DFT results

ZrTiTe4 [P2/m] by r2SCAN+rVV10 => energy of formation -0.93 eV/atom
Ba3PbTb8Pd4O20 [I4], no spin by r2SCAN meta-GGA => energy of formation -2.86 eV/atom
ScIr2Si2 [I4/mmm] by r2SCAN meta-GGA => energy of formation -1.06 eV/atom
BaPbTi2O6 [Pmm2] by r2SCAN meta-GGA => energy of formation -2.98 eV/atom
MoS3Cl [C2] by r2SCAN+D4 => energy of formation -0.58 eV/atom
TmYBC2 [I4mm] by r2SCAN meta-GGA => energy of formation -0.62 eV/atom
HfZrAl4 [P6_3mc] by r2SCAN meta-GGA => energy of formation -0.56 eV/atom
perovskite calcium hafnium sulfide by r2SCAN+rVV10 => energy of formation -2.06 eV/atom
TlBi2CuS4 [Cm] by r2SCAN meta-GGA => energy of formation -0.41 eV/atom
Mg5OsP2H6 [R-3m] by r2SCAN meta-GGA => energy of formation -0.49 eV/atom
Rb3YV2O8 [P-3m1] by r2SCAN meta-GGA => energy of formation -2.80 eV/atom
L10 CuAu, nonmagnetic calculation by r2SCAN meta-GGA => energy of formation -0.06 eV/atom; vs experiment: CuAu (P4/mmm): formation enthalpy = -18 kJ/mol (at 320 K, by liquid tin solution calorimetry)
NdAuO2 [P6_3/mmc] by r2SCAN meta-GGA => energy of formation -2.30 eV/atom
NaLa8H8S6 [R-3m] by r2SCAN meta-GGA => energy of formation -1.56 eV/atom
GdSeI [Pmmn] by r2SCAN+rVV10 => energy of formation -1.91 eV/atom
orthorhombic germanium selenide by r2SCAN+D4 => energy of formation -0.22 eV/atom; vs experiment: formation enthalpy = -50.3 kJ/mol (298.15 K, fluorine combustion calorimetry)
ScAg2In [Fm-3m] by r2SCAN+rVV10 => energy of formation -0.35 eV/atom
Nd8HgS9F8 [I4/mmm] by r2SCAN meta-GGA => energy of formation -3.08 eV/atom
Ba4Sr15O19 [P-1] by r2SCAN meta-GGA => energy of formation -2.91 eV/atom
Pb6HBr13 [C2/m] by r2SCAN+rVV10 => energy of formation -0.78 eV/atom
La2IrSn [I4/mmm] by r2SCAN+rVV10 => energy of formation -0.56 eV/atom
alpha-quartz germanium dioxide [P3_121] by r2SCAN meta-GGA => energy of formation -1.76 eV/atom; vs experiment: formation enthalpy = -131.7 kcal/mol (quartz type)
Rb2Li3GaO4 [Ibam] by r2SCAN meta-GGA => energy of formation -1.93 eV/atom
Ti4N5 [I4/m] by r2SCAN meta-GGA => energy of formation -1.73 eV/atom